How well do first-principles methods describe BaCe2ZnS5 (I4/mcm)?

Lattice constant c: measured: 13.658 Å (tetragonal) | calculated: GGA-PBEsol 13.5 Å
Volume: measured: 23.74 Å³/atom (diffraction) | calculated: r²SCAN 23.82 Å³/atom
Lattice constant a: measured: 7.91 Å (diffraction) | calculated: GGA-PBEsol 7.717 Å